First-principles data

According to PBE, the (100) surface plane of B19 MoPt (thickness t = 11.2 Å) has a vacuum work function of 5.08 eV.
At the LDA level, an ultrathin sheet of rhombohedral graphite (C) in #166 (1 layer thick) (remark: doubtful) shows a vacuum work function of 4.48 eV. Experiment gives C (graphene, P63/mmc) a work function of 4.6 eV (monolayer).
According to revPBE+D3(BJ), the (101) surface of CuO in P42/mmc (10.2 Å film) has a vacuum work function of 5.38 eV. Experiment gives CuO (C2/c) a work function of 5.34 eV (photoemission).
At the PBEsol level, the (10-10) surface plane of L11 PtCu (thickness t = 4.7 Å) shows a vacuum work function of 5.35 eV.